First-principles data

NbWS₄, nanosheet, under an in-plane biaxial strain of +1.2% by GGA-PBE => mean density of states in a window of roughly ±0.2 eV centred on E_F 0.430 states/eV per atom, strain energy per atom 3.789 meV atom⁻¹, mean in-plane 2D stress (positive = tensile) 1.784 N/m
InGaSb2 (P3m1) by PET-OMat-S (machine-learned potential) => elastic modulus C44 17.81 GPa, VRH Poisson's ratio 0.272, estimated Vickers hardness (empirical correlation) 3.152 GPa, longitudinal sound velocity v_l (polycrystalline) 3.537 km s⁻¹, polycrystalline transverse sound velocity 1.980 km s⁻¹, θ_D^el 203.8 K
LiInO2 (I41/amd), +1.2% biaxial strain in the (001) plane by PET-OMAD-S (machine-learned potential) => V/N 11.0 Å^3/atom
rock-salt SrO (Fm-3m) by SevenNet-l3i5 (machine-learned potential) => V/N 17.6 Å^3/atom; vs observed: volume = 17.01 Å³/atom (diffraction)
VAl (P6̄m2), (0001)-plane biaxial strain: +3% by GGA-PBEsol => mean density of states in a window of roughly ±0.2 eV centred on E_F 0.742 states/eV per atom, Fermi-surface average of v_F 3.581 10⁵ m/s, strain energy per atom 24.59 meV atom⁻¹, half-trace of the in-plane stress tensor (compression negative) 8.893 GPa
Sr₂HfSnO₆ (I4/m), +2% [110] uniaxial strain by r²SCAN => strain energy per atom 4.074 meV atom⁻¹, tension-positive uniaxial stress 4.757 GPa
cerium tritelluride, nanosheet, under an in-plane biaxial strain of +2% by r²SCAN+rVV10 => work function Φ 5.11 eV
WMoS₂Te₂ (Pm) by r²SCAN+rVV10 (remark: doubtful: it includes the strain energy of another functional's geometry) => formation energy -0.54 eV atom⁻¹
3R-niobium disulfide (R3m) by PBE+D3(BJ) => mean density of states in a window of roughly ±0.2 eV centred on E_F 0.861 states/eV per atom, Fermi-surface average of v_F 2.488 10⁵ m/s
delafossite copper tantalum nitride (R3̄m) by GGA-PBE => calculated bandgap 0.50 eV; vs observed: band gap = 1.5 eV (delafossite, powder, diffuse reflectance)
PbSi₃C₂Ge₂ (Amm2) by GGA-PBEsol => formation energy 0.49 eV atom⁻¹
ordered LaCl₁.₅Br₁.₅ (Pm), [010]–[001] shear strain: +5.4% by GGA-PBEsol => mean nearest-neighbour (NN) spacing 2.928 Å, shortest Br nearest-neighbour distance 3.005 Å, longest center-to-vertex distance in the Br coordination polyhedron 3.697 Å
TiPd2Cd (P4/mmm) by MACE-MPA-0 (machine-learned potential) (remark: without LO-TO splitting) => highest phonon wavenumber at q = 0 (without LO–TO splitting) 196 cm-1
Mg₂PbAsBr₃ (P4/mmm) by PET-OMat-S (machine-learned potential) => polycrystalline shear modulus in the Voigt-Reuss-Hill approximation 21.10 GPa, modulus of elasticity (Hill average) 53.30 GPa, elastic modulus C11 91.84 GPa, elastic modulus C12 18.41 GPa, elastic modulus C13 15.10 GPa, elastic modulus C33 62.66 GPa
zinc blende gallium antimonide by GGA-PBE => polycrystalline shear modulus in the Voigt-Reuss-Hill approximation 28.25 GPa, modulus of elasticity (Hill average) 70.02 GPa, elastic modulus C11 71.60 GPa, elastic modulus C12 31.33 GPa, elastic modulus C44 35.45 GPa, VRH Poisson's ratio 0.239; vs observed: shear modulus = 35.4 GPa (zincblende, isotropic polycrystal average), Young's modulus = 85 GPa (polycrystal, 298 K), C11 = 90.89 GPa (zinc blende), C12 = 40.4 GPa (cubic, 298 K), C44 = 43.2 GPa (300 K), Poisson's ratio = 0.31 (zincblende)
ordered Ge₀.₁₂₅Si₀.₈₇₅ (Pmm2) by r²SCAN => V/N 20.4 Å^3/atom
TiWTaC3 (P3m1), -1.5% biaxial strain in the (0001) plane, other dimensions held by GGA-PBEsol => mean nearest-neighbour (NN) spacing 2.151 Å, shortest Ta nearest-neighbour distance 2.175 Å, longest center-to-vertex distance in the Ta coordination polyhedron 2.189 Å
HfZr2TiO8 (I-4), +3% uniaxial strain along [001] by GGA-PBEsol => calculated E_g (direct) 3.508 eV
Li₂TaNbO₆ (C2), (001)-plane biaxial strain: -0.75% by HSE06@PBE => calculated bandgap 5.63 eV
SnGe (F-43m), at 4 GPa by optB88-vdW => V/N 27.7 Å^3/atom
MoO3, sheet, +0.5% uniaxial strain in its plane, at right angles to a shortest lattice vector by GGA-PBE => strain energy per atom 0.052 meV atom⁻¹, uniaxial stress as force per unit width (positive for tension) 0.396 N/m
spinel cadmium gallate, +1% [110] uniaxial strain by GGA-PBE (remark: doubtful: the k-points may have missed a band edge, or a crossing of bands) => calculated bandgap 1.57 eV; vs observed: unstrained CdGa2O4 (Fd-3m): band gap = 3.5 eV (powder, diffuse reflectance)
Pb2ZrHfO6 (R3m) by GLLB-SC => hole effective mass (harmonic mean over directions) 0.972 m_0
SnSSe (P21/m) by B3PW91 => calculated E_g (direct) 2.004 eV